r2SCAN gives O8 P2 Pb1 Zr1 (C2/m) (on the lattice of BaZrP2O8) a calculated smallest direct gap of 4.484 eV.

HSE06+D3(BJ) gives C2 N2 Te3 (Pnma) (+3.6% biaxial strain in the (100) plane, other dimensions held) a calculated smallest direct gap of 2.441 eV.

HSE06+D3(BJ) gives C16H10HgN4O2 (P-1) (at 2 GPa) a calculated smallest direct gap of 2.424 eV and a hole mass (harmonic mean over directions) of 1.399 m_e.

HSE06@PBE predicts that BAlN2 (Pca21) (+3% biaxial strain in the (001) plane) has a calculated smallest direct gap of 5.486 eV.

As measured, unstrained CdCu2GeSe4 (α, stannite type, I-42m) has a band gap of 1.2 eV. HSE06 gives kesterite CdCu2GeSe4 (I-4) (on the lattice of MgCu2GeSe4) a calculated smallest direct gap of 1.134 eV and a median energy of the optical transitions of 5.396 eV.

LDA gives K2NiF4-type Ca2GeO4 a calculated smallest direct gap of 3.913 eV.

r²SCAN-L predicts that ordered ReSTe0.5Se0.5 (Imm2) (remark: doubtful: the gap is so narrow that the bands may be crossed or inverted) has a calculated smallest direct gap of 0.502 eV.

Experimentally, Nb2 O5 (orthorhombic T-phase, Pbam) at ambient pressure has a band gap of 3.42 eV (powder, UV-vis spectroscopy). DD-RSH-CAM predicts that Nb2 O5 (P-1) (at 16 GPa) has a calculated smallest direct gap of 4.288 eV.